## cubic MgO2, Na substituting for Mg (Na_{Mg}), 1 in every 16 substituted
rev-vdW-DF2 results
computed largest energy gap near the Fermi level: 3.816 eV
computed ε(lowest unoccupied) − ε(highest occupied): 0.000 eV
lab value: MgO2 (Pa-3): optical gap = 4.41 eV (nanostructure, UV-Vis absorption)